First-principles data

We ran r²SCAN on hexagonal niobium diboride and found that its ab-plane electron-phonon resistivity at room temperature is 9.966 μΩ-cm, its c-axis electron-phonon resistivity at room temperature is 9.840 μΩ-cm, its λ_e-ph is 0.801 and its electron MFP at room temperature is 6.671 nm. Measurements on NbB2 (P6/mmm) find a resistivity of 12 μΩ cm (293 K), a resistivity of 32 μΩ cm (300 K) and an electron–phonon coupling constant of 0.36 (polycrystal, by McMillan's formula, McMillan formula from calorimetric Tc and Debye temperature).

When Al3AsSb2 (space group Pmm2) is calculated with PBEsol, the E_form is -0.2 eV atom⁻¹.

When Ru2CoAl4 (space group R-3m) (-2% uniaxial strain parallel to [11-20]) is calculated with HSE06, the electronic density of states near the Fermi level (within about 0.2 eV) is 0.282 states/eV per atom, the strain energy per atom is 3.893 meV/atom and the uniaxial stress (tension positive) is -4.378 GPa.

We ran HSE06 on Mg7S3SeTe3 (space group R3m) and found that its calculated electronic band gap is 2.2 eV.

When BaSrNi2Ru2Ge4 (space group C222) (in the unit cell of BaCaNi2Ru2Ge4) is calculated with optB88-vdW, the electronic density of states near the Fermi level (within about 0.2 eV) is 0.420 states/eV per atom.

When HfIn2Tl (space group I-4m2) is calculated with r2SCAN+SOC, the E_form is 0.0 eV atom⁻¹.

We ran r²SCAN on SrCaRh2Sn2 (space group Imma) and found that its mean separation ⟨d⟩ between calcium and its 8 closest neighbors is 3.198 Å.

We ran PBEsol on Ti2CN4 (space group P-3m1) and found that its calculated minimum direct energy gap is 1.379 eV.